Simulation summary

Within r2SCAN+D4, F4Si (I-43m, No. 217) is found to have a bulk modulus of 11 GPa.

Within r2SCAN+U, Li2Mn(O2)3 (R-3) is found to have a shear modulus of 52 GPa and a Young's modulus of 127 GPa.

Experiment gives Ca2SiO4 (P21/c) a bulk modulus of 103 GPa (powder). β-Ca2SiO4 (P21/c) was studied in DFT (LDA), where its bulk modulus equals 119 GPa.

strontium iridium oxide (SrIrO4) (Pbcn, No. 60) was studied in DFT-HSE06, where its computed least direct gap equals 2.10 eV.

rubidium chromium oxide (RbCr3O8) (P-3, No. 147) was studied in DFT-r2SCAN, where its energy of formation equals -2.06 eV/atom.

Within DFT-r2SCAN, copper carbide (Cu2C) (P-3m1, No. 164) is found to have a volume of 9.5 Å³/atom.

The (010) surface of ε-FeO(OH) (Pmn21) was studied in r2SCAN+U, where its ionization energy equals 5.34 eV.

AsSbTa (C2/m, No. 12) was studied in DFT-r2SCAN, where its shear modulus equals 82 GPa and its Young's modulus equals 199 GPa.

Within r2SCAN+U, MgMn2MoO6 (R-3) is found to have a volume of 11.0 Å³/atom.

Within DFT-r2SCAN, the (021) surface of ZrFe4Si2 (Pnnm) is found to have a work function of 4.14 eV.

The (110) surface of PbHfF6 (Cmme) was studied in DFT-r2SCAN, where its surface energy equals 0.40 J/m2.

iron arsenide (Fe3As) (P63/mmc, No. 194) was studied in DFT-r2SCAN, where its energy of formation equals -0.02 eV/atom.

Within DFT-r2SCAN, GaTa3N6 (Cm) is found to have a density of 8.29 g/cm³, an energy above competing phases of 169 meV/atom and a cohesive energy of 6.52 eV/atom.

Within r2SCAN+U, BCoO6W (P-1, No. 2) is found to have a largest atomic moment of 3.02 μB, a magnetisation of 0.00 T and a lead of parallel spins over the best other order of -24 meV per magnetic atom.

Be9Al2SiC7 (R3m) was studied in r2SCAN+rVV10, where its net moment equals 0.00 μB/atom.

Measurements on Fe2O3 (α, R-3c) find a Curie-Weiss temperature of -2940 K (from susceptibility well above the Néel temperature). iron oxide (Fe2O3) (P-1, No. 2) was studied in r2SCAN linear response, where its Curie-Weiss temperature by linear response equals -1388 K, its mean-field Curie temperature by linear response equals 1319 K and its spin-wave stiffness by linear response equals 965 meV Å².